DFT results

With r²SCAN+rVV10, we obtain for monoclinic Sc2Si4Ti3 (100) (P21/c) an electron work function of 4.85 eV.
With r2SCAN, we obtain for hexagonal BiSc4Te3 (P63/mmc) a bulk elastic modulus of 66 GPa.
With r²SCAN+rVV10, we obtain for tetragonal Ba5Ca4Sr4 (I4/m) a formation energy of 0.00 eV/atom.
With an estimate of Ce³⁺'s light (PBEsol ΔSCF and a learned potential's force constants, scaled to measurement), we obtain for SrLu2O4 (Pnma) an estimated Ce³⁺ 5d→4f emission energy of 2.42 eV.
Calculations on hexagonal triiron aluminide (Fe3Al) (P63/mmc) with r2SCAN yield a formation energy of -0.14 eV/atom. As measured, Fe3Al (Fm-3m) has a formation enthalpy of -78 kJ/mol (assessed experimental data).
Calculations on monoclinic Ag8AuCd3Ge4Se4Te12 (Cm) with r²SCAN+rVV10 yield a formation energy of -0.16 eV/atom.
Calculations on orthorhombic TaTe3 (Cmcm) (scheme: MBD-FI, parts: layers) with HSE06 without dispersion (on r²SCAN+D4's structures) yield an exfoliation energy E_exf at the HSE06 level with no vdW term of 3.7 meV/Å².
Calculations on hexagonal Ti3Zr4 (10-10) (P63/m) with r2SCAN yield an electron work function of 3.19 eV.